[DFT (LDA)] MoReS₄ in Pm: D(E) averaged from about 0.2 eV below to about 0.2 eV above EF = 0.467 states/eV per atom
[SCAN] TaAl in P4/mmm, (110) surface, 11.9 Å film: D(E) averaged from about 0.2 eV below to about 0.2 eV above EF = 0.526 states/eV per atom
[DFT-PBEsol] umangite (Cu₃Se₂), (100) surface plane, 12.5 Å film: D(E) averaged from about 0.2 eV below to about 0.2 eV above EF = 0.683 states/eV per atom
[DFT-PBEsol] CoCuSi₄ in R-3m: D(E) averaged from about 0.2 eV below to about 0.2 eV above EF = 0.274 states/eV per atom
[DFT-PBEsol] ferric oxide in R-3c, (0001) surface plane, 8.8 Å film: D(E) averaged from about 0.2 eV below to about 0.2 eV above EF = 0.780 states/eV per atom, DOS spin polarization near EF = -93.59 %, maximum local spin moment = 3.422 Bohr magnetons
[r2SCAN+rVV10] TiCoNiSi₆ in I4mm, (100) surface plane, 5.5 Å film (remark: doubtful): D(E) averaged from about 0.2 eV below to about 0.2 eV above EF = 0.440 states/eV per atom
[WC] Fe₂PtNi in Pmmm, (110) surface plane, 8.5 Å film: D(E) averaged from about 0.2 eV below to about 0.2 eV above EF = 0.840 states/eV per atom, DOS spin polarization near EF = -61.68 %, maximum local spin moment = 2.992 Bohr magnetons
[DFT-r2SCAN] TiTaSi₄ in C2/m, (110) surface plane, 3.4 Å film: D(E) averaged from about 0.2 eV below to about 0.2 eV above EF = 0.725 states/eV per atom
[DFT-PBEsol] LaPtNiSi2 in I4mm, (100) surface, 4.2 Å film: D(E) averaged from about 0.2 eV below to about 0.2 eV above EF = 1.004 states/eV per atom
[DFT (LDA)] CaCo₂As₂, (101)-oriented slab, about 7 Å thick (on the ordered crystal's own axes): D(E) averaged from about 0.2 eV below to about 0.2 eV above EF = 0.579 states/eV per atom, maximum local spin moment = 0.001 Bohr magnetons
[SCAN] oP10-iron tetraboride, (010) surface plane, 10.5 Å film (remark: doubtful): D(E) averaged from about 0.2 eV below to about 0.2 eV above EF = 0.229 states/eV per atom
[DFT-PBE] TiVO₄ in I-4m2: D(E) averaged from about 0.2 eV below to about 0.2 eV above EF = 0.509 states/eV per atom, DOS spin polarization near EF = 94.88 %, maximum local spin moment = 0.934 Bohr magnetons
[DFT-r2SCAN] Heusler LiNi₂Sn, (110) surface plane, 6.4 Å film: D(E) averaged from about 0.2 eV below to about 0.2 eV above EF = 0.540 states/eV per atom
[DFT-PBEsol] Cu₂ZrP₂ in P-3m1: D(E) averaged from about 0.2 eV below to about 0.2 eV above EF = 0.144 states/eV per atom
[DFT-r2SCAN] VTaC₂ in P4/mmm, (110) surface plane, 6.5 Å film: D(E) averaged from about 0.2 eV below to about 0.2 eV above EF = 0.620 states/eV per atom
[PBE+D3] Ag2CuIn in I-4m2: D(E) averaged from about 0.2 eV below to about 0.2 eV above EF = 0.292 states/eV per atom, avg. Fermi velocity vF = 12.26 10⁵ m/s
[DFT (LDA)] Ni₂Cu₃ in C2/m, (001) surface plane, 3.9 Å film: D(E) averaged from about 0.2 eV below to about 0.2 eV above EF = 1.926 states/eV per atom
[DFT-r2SCAN] Ti₂SeS in Imm2, (100) surface plane, 8.4 Å film: D(E) averaged from about 0.2 eV below to about 0.2 eV above EF = 0.638 states/eV per atom
[DFT-PBE] TiAu4 in I4/m, (110) surface, 9.1 Å film: D(E) averaged from about 0.2 eV below to about 0.2 eV above EF = 0.787 states/eV per atom
[DFT-PBEsol] MoWN₂ in P-6m2, (11-20) surface plane, 8.5 Å film: D(E) averaged from about 0.2 eV below to about 0.2 eV above EF = 0.517 states/eV per atom
[PBE+D3(BJ)] NbSn₃S₈ in P-3m1, nanosheet, 1 layer: D(E) averaged from about 0.2 eV below to about 0.2 eV above EF = 0.362 states/eV per atom
[DFT-PBE] Heusler TiCo2Mn in Fm-3m, (110) surface, 6.2 Å film (remark: doubtful): D(E) averaged from about 0.2 eV below to about 0.2 eV above EF = 0.891 states/eV per atom, DOS spin polarization near EF = -15.47 %, maximum local spin moment = 3.402 Bohr magnetons
[revPBE] IrCoNiSi₆ in I4mm, (100) surface plane, 7.7 Å film: D(E) averaged from about 0.2 eV below to about 0.2 eV above EF = 0.331 states/eV per atom
[DFT-PBEsol] hcp cadmium in P6₃/mmc, (10-11) surface plane, 14.3 Å film (remark: doubtful: the cells may differ in a second way, such as a distortion that only some of them made, so their differences needn't come from the stated change): D(E) averaged from about 0.2 eV below to about 0.2 eV above EF = 0.314 states/eV per atom
[DFT-PBE] Co2PAs in Pmn21: D(E) averaged from about 0.2 eV below to about 0.2 eV above EF = 0.537 states/eV per atom
[DFT-PBEsol] LaMnSi in P4/nmm: D(E) averaged from about 0.2 eV below to about 0.2 eV above EF = 0.764 states/eV per atom, DOS spin polarization near EF = -63.11 %, maximum local spin moment = 1.806 Bohr magnetons [experiment: ordered moment 3.27 μB (for Mn, at 1.4 K, by neutron diffraction, on a polycrystal)]
[DFT-PBE] NbV in Cmmm, (010) surface plane, 18.6 Å film: D(E) averaged from about 0.2 eV below to about 0.2 eV above EF = 1.499 states/eV per atom
[DFT (LDA)] hcp Mn in P63/mmc, (0001) surface, 16.1 Å film (remark: doubtful): D(E) averaged from about 0.2 eV below to about 0.2 eV above EF = 1.103 states/eV per atom
[DFT (LDA)] Ta₂PdS₆ in C2/m, nanosheet, 2 layers: D(E) averaged from about 0.2 eV below to about 0.2 eV above EF = 0.152 states/eV per atom
[DFT (LDA)] B2 LiAg, (110) surface plane, 4.4 Å film: D(E) averaged from about 0.2 eV below to about 0.2 eV above EF = 0.315 states/eV per atom
[DFT-r2SCAN] PdNiGeSi in P2₁: D(E) averaged from about 0.2 eV below to about 0.2 eV above EF = 0.295 states/eV per atom
[DFT-PBE] CoNi₂Si₆ in Immm, (001) surface plane, 5.7 Å film: D(E) averaged from about 0.2 eV below to about 0.2 eV above EF = 0.506 states/eV per atom